Simulation summary

- orthorhombic gadolinium manganite: vdW-DF2 Gd spin moment 6.81 μ_B, Mn spin moment 3.02 μ_B
- GGG garnet: GGA-PBEsol Gd spin moment 6.82 μ_B
- GdRh [Pm-3m]: revPBE+D3 Gd spin moment 6.95 μ_B, Rh spin moment 0.08 μ_B
- GdScS$_3$ (gadolinium scandium sulfide) [#62]: LAK Gd spin moment 7.00 μ_B
- BaGd$_2$ZnO$_5$ (barium gadolinium zinc oxide) [#62]: r²SCAN Gd spin moment 6.87 μ_B
- Gd(NO$_3$)(OH)$_2$ [#4]: HSE Gd spin moment 6.90 μ_B
- CsGdCdSe$_3$ (cesium gadolinium cadmium selenide) [#63]: vdW-DF2 Gd spin moment 6.87 μ_B
- CsGdZnTe3 [Cmcm]: revPBE Gd spin moment 6.90 μ_B
- gadolinium copper oxide [#139]: HSE Gd spin moment 6.86 μ_B, Cu spin moment 0.66 μ_B
- green phase Gd-211: DFT-LDA Gd spin moment 6.76 μ_B, Cu spin moment 0.49 μ_B
- GdAg2 [I4/mmm]: LAK Gd spin moment 7.18 μ_B
- Gd$_4$GaSbS$_9$ [#41]: HSE Gd spin moment 6.99 μ_B
- gadolinium hexaboride [#221]: r²SCAN Gd spin moment 6.95 μ_B; vs experiment: ordered moment 6.9 μB (for Gd, by neutron diffraction)
- hcp gadolinium metal: r²SCAN Gd spin moment 7.59 μ_B; vs experiment: ordered moment 6.44 μB (single crystal, for Gd, local 4f moment by spin density integration, below saturation at unstated measurement temperature, excludes conduction electron polarization, polarized neutron diffraction)
- GdPd intermetallic [#63]: rVV10 Gd spin moment 6.96 μ_B
- CaC2-type gadolinium dicarbide: BEEF-vdW Gd spin moment 6.82 μ_B